HfSrGe₂O₇ (C2, No. 5) (T/K = 300) was studied in r²SCAN, where its lattice thermal conductivity along the a axis within a single 100 nm grain equals 2.6 W/m-K, its grain-interior phonon thermal conductivity parallel to b at 100 nm grain size equals 1.7 W/m-K and its grain-interior phonon thermal conductivity parallel to c at 100 nm grain size equals 2.9 W/m-K.
Within r²SCAN + spin-orbit coupling, holes in Bi₃SbO₇ (P-1, No. 2) is found to have a S (600 K, doping 1e+18 cm⁻³) of 748 uV/K, a S (600 K, doping 1e+19 cm⁻³) of 550 uV/K, a S (600 K, doping 1e+20 cm⁻³) of 351 uV/K and a S (600 K, doping 1e+21 cm⁻³) of 154 uV/K.
Al₂TaTi₃C₂ (P3m1, No. 156) was studied in PBEsol + spin-orbit coupling, where its phonon cutoff energy equals 88 meV.
Electrons in La₂CaTe₄ (I-42d, No. 122) was studied in HSE06 + spin-orbit coupling, where its maximum PF/τ at 300 K with a Seebeck coefficient of at least 100 μV/K in magnitude equals 14 ×10¹⁰ W/(m K² s).
NaSH (sodium hydrogen sulfide) (P2₁/m, No. 11) was studied in r²SCAN, where its E_above_hull equals 0.0 meV/atom, its cohesive energy E_c equals 2.93 eV atom⁻¹ and its mass per unit volume equals 1.83 g/cm3. Experiment gives NaSH (R-3m) a density of 1.79 g/cm³ (given as specific gravity).
Holes in thiogallate-type cadmium thioaluminate was studied in HSE06 + spin-orbit coupling, where its maximum PF/τ at 300 K equals 36 ×10¹⁰ W/(m K² s), its maximum PF/τ at 600 K equals 39 ×10¹⁰ W/(m K² s) and its maximum PF/τ at 900 K equals 40 ×10¹⁰ W/(m K² s).
HfO2 (Pmn21) (at 300 K) was studied in r²SCAN, where its 50% quantile of the κ_L-weighted phonon frequency distribution equals 70 1/cm and its 90% quantile of the κ_L-weighted phonon frequency distribution equals 290 1/cm.
Ru₂SrO₆ (P6₃/mcm, No. 193) was studied in HSE06, where its electronic contribution to the dielectric constant equals 6.31, its optical refractive index equals 2.51, its double refraction equals 0.958, its reflectivity below the band gap equals 0.185 and its electronic polarizability equals 19.0 Å³ per formula unit.
Within r²SCAN, Mg₅CaP₄ (P-3m1, No. 164) is found to have an rms atomic displacement of calcium per Cartesian direction at 298 K of 0.093 Å, an rms atomic displacement of magnesium per Cartesian direction at 298 K of 0.104 Å and an rms atomic displacement of phosphorus per Cartesian direction at 298 K of 0.087 Å.
Within HSE06 + spin-orbit coupling, PtGeSe3 (C2/m) is found to have an undoped thermopower at 900 K with ∇T along the direction of best electrical conduction of -207 uV/K, an intrinsic S at T = 900 K along the principal axis with the second-largest σ of -549 uV/K and a thermopower S at 900 K (undoped, direction of third-highest electrical conductivity) of -272 uV/K.
Within r²SCAN, Rh₂SrGe₂ (I4/mmm, No. 139) is found to have a temperature coefficient of resistivity at 300 K of 0.36 % per K, a specific electrical resistance at 77 K of 2.5 μΩ·cm, an electrical resistivity ρ at 300 K of a 8 nm wire oriented along the most favourable of the three axes of 24 μΩ·cm, a current-weighted carrier mean free path ℓ (300 K) of 15 nm, a transport relaxation time τ_tr (Drude model, 300 K) of 19 fs and an electronic thermal conductivity from the Wiedemann–Franz law at 300 K of 48 W/m-K.
Within HSE06, the Ge 3d5/2 core level of ZnBeGe₂As₄ (I-4, No. 82) is found to have a binding energy relative to the valence band maximum of 29.36 eV.
Within r²SCAN, CdHgO₂ (C2/m, No. 12) (T/K = 300) is found to have a lattice thermal conductivity of 11 W/m-K, a κ_L (isotopically pure) of 11 W/m-K, a κ_lat (grain size 100 nm) of 6.6 W/m-K, a phonon thermal diffusivity of 5.1 mm²/s, a ρc_v of 2.18 MJ/(m³ K) and a heat-capacity-weighted phonon–phonon linewidth in per cent of frequency of 3.0.
Within r²SCAN, Au₅MgCa (I-4m2, No. 119) is found to have a temperature coefficient of resistivity at 300 K of 0.34 % per K, a specific electrical resistance at 77 K of 3.7 μΩ·cm, an electrical resistivity ρ at 300 K of a 8 nm wire oriented along the most favourable of the three axes of 33 μΩ·cm, a current-weighted carrier mean free path ℓ (300 K) of 9.7 nm, a transport relaxation time τ_tr (Drude model, 300 K) of 11 fs and an electronic thermal conductivity from the Wiedemann–Franz law at 300 K of 43 W/m-K.
apatite calcium fluoride phosphate was studied in r²SCAN, where its highest phonon frequency ω_max equals 1134 1/cm, its average phonon frequency ⟨ω⟩ equals 438 1/cm, its Debye temperature from the mean phonon frequency equals 840 K, its width of the widest forbidden frequency range between phonon bands equals 342 1/cm, its zero-point energy equals 81.5 meV/atom and its isochoric specific heat capacity (298 K) equals 0.727 kJ/(kg K). In experiments on it, the Debye temperature is 550 K (calorimetric, low-temperature heat capacity).
Within r²SCAN, Th₂N₂S (P-3m1, No. 164) (T/K = 300) is found to have a 50% quantile of the κ_L-weighted phonon frequency distribution for a 100 nm grain size of 83 1/cm and a 90% quantile of the κ_L-weighted phonon frequency distribution for a 100 nm grain size of 172 1/cm.
Cu2CdSnSe2S2 (Fmm2) was studied in HSE06 + spin-orbit coupling, where its equilibrium electron-hole pair density of the undoped crystal at 600 K equals 5.8e+15 cm^-3 and its equilibrium electron-hole pair density of the undoped crystal at 900 K equals 1.8e+17 cm^-3.
Within r²SCAN, D022 TiAl3 (I4/mmm) (at 600 K) (remark: metallic, and in good metals electrons carry most of the heat; by r2SCAN, their part is 77 W/(m K) at 300 K; the lattice part leaves out scattering by electrons, so may be too high) is found to have a lattice thermal conductivity of 17 W/m-K, a κ_L (isotopically pure) of 18 W/m-K, a κ_lat (grain size 100 nm) of 14 W/m-K, a phonon thermal diffusivity of 6.7 mm²/s, a ρc_v of 2.55 MJ/(m³ K) and a heat-capacity-weighted phonon–phonon linewidth in per cent of frequency of 1.1.
NiYSi (Pnma, No. 62) was studied in r²SCAN, where its SC transition temperature (mu star = 0.10) equals 1.4 K and its SC transition temperature (mu star = 0.16) equals 0.32 K.
Within HSE06 + spin-orbit coupling, electrons in Na4SiO4 (P-1) is found to have a S (600 K, doping 1e+18 cm⁻³) of -488 uV/K, a S (600 K, doping 1e+19 cm⁻³) of -292 uV/K and a S (600 K, doping 1e+20 cm⁻³) of -120 uV/K.
TiBaOF₄ (Pbcm, No. 57) (T/K = 300) was studied in r²SCAN, where its lattice thermal conductivity along the a axis within a single 100 nm grain equals 0.84 W/m-K, its grain-interior phonon thermal conductivity parallel to b at 100 nm grain size equals 1.4 W/m-K and its grain-interior phonon thermal conductivity parallel to c at 100 nm grain size equals 2.4 W/m-K.
Holes in InCaF₅ (C2/c, No. 15) was studied in r²SCAN + spin-orbit coupling (remark: The holes are so heavy that they may hop rather than move in bands, which the calculation assumes), where its S (600 K, doping 1e+18 cm⁻³) equals 825 uV/K, its S (600 K, doping 1e+19 cm⁻³) equals 627 uV/K, its S (600 K, doping 1e+20 cm⁻³) equals 429 uV/K and its S (600 K, doping 1e+21 cm⁻³) equals 233 uV/K.
Within r²SCAN+rVV10, CdMgGe₂As₄ (I-4, No. 82) (T/K = 300) is found to have a lattice thermal conductivity of 8.4 W/m-K, a κ_L (isotopically pure) of 8.6 W/m-K, a κ_lat (grain size 100 nm) of 3.7 W/m-K, a phonon thermal diffusivity of 5.4 mm²/s, a ρc_v of 1.56 MJ/(m³ K) and a heat-capacity-weighted phonon–phonon linewidth in per cent of frequency of 0.87.
Within r²SCAN + spin-orbit coupling, holes in H-lanthanum borate is found to have a S (600 K, doping 1e+18 cm⁻³) of 667 uV/K, a S (600 K, doping 1e+19 cm⁻³) of 469 uV/K, a S (600 K, doping 1e+20 cm⁻³) of 274 uV/K and a S (600 K, doping 1e+21 cm⁻³) of 108 uV/K.
Ga₇BN₈ (Cm, No. 8) was studied in r²SCAN, where its static ε_r equals 10.5.
Within r²SCAN + spin-orbit coupling, holes in TiCaTeO₆ (P-31c, No. 163) (remark: The holes are so heavy that they may hop rather than move in bands, which the calculation assumes) is found to have a S (600 K, doping 1e+18 cm⁻³) of 858 uV/K, a S (600 K, doping 1e+19 cm⁻³) of 660 uV/K, a S (600 K, doping 1e+20 cm⁻³) of 462 uV/K and a S (600 K, doping 1e+21 cm⁻³) of 262 uV/K.
CrN2 (P-6m2) was studied in r²SCAN, where its largest linear electro-optic coefficient equals 0.57 pm/V, its max. electro-optic FOM (n³r) equals 54.3 pm/V and its maximum n³r/ε with ε along the applied field equals 2.56 pm/V.
Within r²SCAN+rVV10, SnPtF₆ (C2/m, No. 12) is found to have a highest phonon frequency ω_max of 699 1/cm, a highest LO phonon frequency at Γ of 699 1/cm, an average phonon frequency ⟨ω⟩ of 288 1/cm, a Debye temperature from the mean phonon frequency of 553 K, a width of the widest forbidden frequency range between phonon bands of 95 1/cm and a zero-point energy of 53.6 meV/atom.
Within r²SCAN + spin-orbit coupling, holes in Rb2Te5 (C2/m) (remark: The undoped crystal's own electrons and holes change the coefficient by 10 μV/K or more up to 10¹⁸ per cm³ at 600 K and up to 10¹⁹ at 900 K, and the second set's often at heavier doping and lower temperature too. Those values, of which some even have their sign reversed, hang on the gap, and on giving electrons and holes the same relaxation time. r2SCAN usually makes a gap too narrow. HSE06 gives these bands a gap of 0.76 eV) is found to have a S (600 K, doping 1e+18 cm⁻³) of 109 uV/K, a S (600 K, doping 1e+19 cm⁻³) of 297 uV/K, a S (600 K, doping 1e+20 cm⁻³) of 158 uV/K and a S (600 K, doping 1e+21 cm⁻³) of 91 uV/K.
Within r²SCAN, Ba₃Si₂B₆O₁₆ (P-1, No. 2) (T/K = 300) is found to have a 50% quantile of the κ_L-weighted phonon frequency distribution for a 100 nm grain size of 79 1/cm and a 90% quantile of the κ_L-weighted phonon frequency distribution for a 100 nm grain size of 351 1/cm.
GeSiO₄ (I-4, No. 82) was studied in r²SCAN, where its hole Fröhlich coupling constant equals 7.8 and its Fröhlich α for electrons equals 1.9.
NiBr₂ (nickel(II) bromide) (R-3m, No. 166) was studied in r²SCAN+U+rVV10 and HSE06, where its ν of the strongest IR band equals 178 1/cm, its intensity of the strongest infrared line equals 221 km/mol, its sum of IR intensities equals 246 km/mol and its highest polar LO phonon frequency equals 237 1/cm.